{"formula": "In3BSb4", "sg": "Pm", "xc": "PET-OMat-S (machine-learned potential)", "formation energy [eV/atom]": 0.16}
{"formula": "Cu2CdSnO4", "sg": "C2/m", "case": "-1.5% biaxial strain in the (001) plane", "xc": "MACE-MPA-0 (machine-learned potential)", "energy relative to the unstrained cell [meV/atom]": 4.152, "mean in-plane stress, positive in tension [GPa]": -3.013}
{"formula": "ScAl3O6", "sg": "Cm", "xc": "TPSS", "remark": "doubtful: it includes the strain energy of another functional's geometry", "formation energy [eV/atom]": -3.14}
{"formula": "Sr3MgFe2O6", "sg": "P4/mmm", "xc": "PET-OMat-S (machine-learned potential)", "shear modulus (Hill average) [GPa]": 58.31, "Young's modulus (Hill average) [GPa]": 144.2, "elastic constant C11 [GPa]": 197.3, "elastic constant C12 [GPa]": 95.59, "elastic constant C13 [GPa]": 29.27, "elastic constant C33 [GPa]": 147.4}
{"formula": "InScN2", "sg": "Cm", "xc": "r²SCAN", "lowest optical phonon at the zone centre (negative if imaginary) [cm⁻¹]": 89.36, "mean electronic relative permittivity": 6.222, "long-wavelength refractive index (mean over directions)": 2.494}
{"formula": "TlScS2", "sg": "P63/mmc", "case": "+1% biaxial strain in the (0001) plane", "xc": "GW (G0W0 from PBEsol)", "theoretical band gap [eV]": 1.43, "measured": "unstrained TlScS2 (P63/mmc): band gap = 1.51 eV (optical)"}
{"formula": "LaKO2", "sg": "P63/mmc", "case": "at 0.5 GPa", "xc": "PBEsol", "volume [Å³/atom]": 21.6, "measured": "LaKO2 (R-3m) at ambient pressure: volume = 18.49 Å³/atom (diffraction)"}
{"formula": "YSc2InN4", "sg": "R-3m", "xc": "PBEsol", "static dielectric constant": 51.7}